Computed values

crystal & symmetry & functional & remark & theoretical band gap E_g [eV] & experiment \\
\hline
Sc2GeTe4 & C2/m, no. 12 & r2SCAN+rVV10 & - & 0.46 & - \\
TaVO4 & I41md & HSE06 & - & 2.77 & - \\
strontium lead tin telluride (SrPb2SnTe4) & P4/mmm, no. 123 & HSE06 & - & 1.08 & - \\
silver magnesium gallium selenide (AgMgGaSe3) & Cc, no. 9 & HSE06 & - & 1.83 & - \\
Ge3Se4 & P2_12_12_1, no. 19 & HSE06 & - & 1.04 & - \\
NiSc3AlS7 & P63 & HSE06 & - & 2.84 & - \\
lanthanum germanide (La5Ge6) & Cmmm, no. 65 & r2SCAN & - & 0.00 & - \\
Y2CSe & P6_3/mmc, no. 194 & HSE06 & - & 0.51 & - \\
mercury indium telluride (HgIn2Te2) & P2_1/m, no. 11 & HSE06 & - & 0.00 & - \\
geikielite (MgTiO3) & R-3 & HSE06 & - & 5.31 & band gap = 3.7 eV (geikielite) \\
lanthanum molybdenum oxide (La2MoO6) & I-42m, no. 121 & PBE0 & - & 5.93 & band gap = 3.65 eV (powder, absorption edge from reflection spectrum) \\
ordered MgTe0.25Se0.5S0.25 & I-42m, no. 121 & HSE06 & - & 3.37 & - \\
bismuth iron oxide (Bi2FeO6) & C2/c, no. 15 & HSE06 & - & 1.89 & - \\
Hf2CN & R-3m, no. 166 & r2SCAN & - & 0.00 & - \\
rubidium lithium thallium fluoride (Rb2LiTlF6) & Fm-3m, no. 225 & r2SCAN & - & 4.23 & - \\
intermetallic NbMo5 & Cmmm, no. 65 & r2SCAN & - & 0.00 & - \\
calcium magnesium telluride (CaMgTe2) & R-3m, no. 166 & r2SCANh & - & 2.68 & - \\
Ra2CoNi4Si4 & C2/m & r2SCAN & - & 0.00 & - \\
LiPbF5 & C2/c & r2SCANh & - & 4.87 & - \\
SiC4H8Br4 & P-42_1c, no. 114 & HSE06 & - & 5.53 & - \\
lithium titanium oxide (Li4TiO4) & Cmcm, no. 63 & an optimally tuned hybrid & - & 7.83 & - \\
tetragonal CuCr2O4 & I4_1/amd, no. 141 & r2SCANh & - & 1.56 & - \\
Mg2RuGa3 & P63/mmc & r2SCAN & - & 0.00 & - \\
GeSe & Cmcm, no. 63 & HSE06 & - & 0.79 & GeSe (orthorhombic, Pnma): band gap = 1.16 eV \\
ErOI & P4/nmm, no. 129 & HSE06 & 4f levels left out & 4.34 & - \\
Pb2ScSbO6 & Imm2 & HSE06 & - & 3.99 & - \\
ordered Ba0.5Sr0.5CaSiO4 & P-3, no. 147 & HSE06 & - & 5.86 & - \\
scandium indium sulfide (ScInS3) & I4_1/amd, no. 141 & r2SCANh & - & 2.47 & - \\
elpasolite Rb2NaScF6 & - & r2SCAN & - & 7.82 & - \\
La2Mn2O3S2 & I4/mmm, no. 139 & HSE06 & - & 2.54 & - \\
potassium barium tantalum oxide (K2BaTa2O7) & I4/mmm, no. 139 & HSE06 & - & 3.58 & - \\
Li2Ca4Si4O13 & P-1, no. 2 & r2SCAN & - & 5.03 & - \\